DFT results

MACE-MPA-0 (machine-learned potential) gives ZnCdMgO3 [P3m1] (ε_[1-100] = -1.5%, uniaxial) an energy relative to the unstrained structure of 0.891 meV atom⁻¹ and a tension-positive uniaxial stress of -1.348 GPa. PET-OMAD-S (machine-learned potential) predicts that Sn2PbZnP3Sb [P1] has a frequency of the lowest Γ-point optical mode (negative values denote imaginary frequencies) of 49.83 cm^-1. rVV10 gives CdI2-type silicon disulfide [P-3m1] (remark: without LO-TO splitting) a highest phonon wavenumber at q = 0 (without LO–TO splitting) of 542 cm^-1. When SiS2 (bulk chain structure of edge-sharing tetrahedra, Ibam) is measured, the highest zone-centre phonon is 630 cm⁻¹ (Raman). MGGAC predicts that In3Pd2Mg [P6/mmm] has a computed bandgap energy of 0.00 eV. GAM gives AlNaS2 [P-4m2] a formation energy of -0.80 eV atom⁻¹. DFT-r2SCAN predicts that Sc4CS2 [Cmmm] (on the lattice of Y4CS2) has a dimensionless electron–phonon coupling λ_el-ph of 0.613 and an electronic mean free path ℓ at 300 K of 2.218 nm. DFT-PBEsol predicts that ZrLi2K2Te4 [C222] has an average volume per atom of 33.1 A^3/atom. DFT-r2SCAN gives Nb5VMo2 [C2] (remark: without LO-TO splitting) a highest phonon wavenumber at q = 0 (without LO–TO splitting) of 244 cm^-1. DFT (LDA) predicts that AgNaF6 [R-3] (remark: without LO-TO splitting) has a highest phonon wavenumber at q = 0 (without LO–TO splitting) of 632 cm^-1. PBE0 gives Al7P2As2Sb3 [R3m] a computed bandgap energy of 1.75 eV. DFT-r2SCAN predicts that Ni2Pt7 [P-31m] (pressurized to 7.5 GPa) has a ΔV/V of -2.805 %. DD-RSH-CAM predicts that CsLi2Bi [Pmmn] has a computed bandgap energy of 1.16 eV. DD-r2SCANH predicts that Al2GaScN4 [R3m] has a computed bandgap energy of 4.37 eV. DFT (LDA) predicts that SnPt2SiS2 [P21] (remark: doubtful: it includes the strain energy of another functional's geometry) has a formation energy of -0.74 eV atom⁻¹. GAM gives B3N2P [I-4m2] (-1.5% (110) biaxial strain) a computed bandgap energy of 1.43 eV. AM05 predicts that Ti3Ta2C2N3 [P3m1] has a density of electronic states g(E) within roughly 0.2 eV on either side of the Fermi level of 0.841 states/eV per atom and a largest local spin magnetic moment μ_spin of 0.000 μB.